Crystal, Space group, System, Theory, Remark, Result, experiment
Ti2TaZrN4, I4/mmm, -, BLYP, -, volume 11 Å³ per atom, -
MgMn2Se2Te, Imm2, -, PET-OMat-S (machine-learned potential), not the ground state, volume 28 Å³ per atom, -
intermetallic Mo2RhAg, Pmmm, -, HSE06 hybrid DFT, -, density of states within about 0.2 eV of the Fermi level 0.637 states/eV per atom; mean Fermi velocity 4.664 10⁵ m/s, -
cubic GaN, -, -, PBEsol+D3(BJ), -, volume 11 Å³ per atom, GaN (P63mc): volume = 11.52 Å³/atom (diffraction)
HfNi2P2 (hafnium nickel phosphide), P-3m1, on the lattice of TaNi2P2, mBEEF, -, density of states within about 0.2 eV of the Fermi level 0.668 states/eV per atom, -
AgZn2AlS3O, Cm, -, r2SCAN+D4, doubtful, hole mass (harmonic mean over directions) 0.978 m_e, -
Sr4ZrPb3O12 (strontium zirconium lead oxide), P-1, -, r2SCAN meta-GGA, -, energy of formation -2.4 eV per atom, -
Al2AsSb, P3m1, "+1% biaxial strain in the (0001) plane, other dimensions held", DFT (PBEsol), -, computed band gap 0.2 eV, -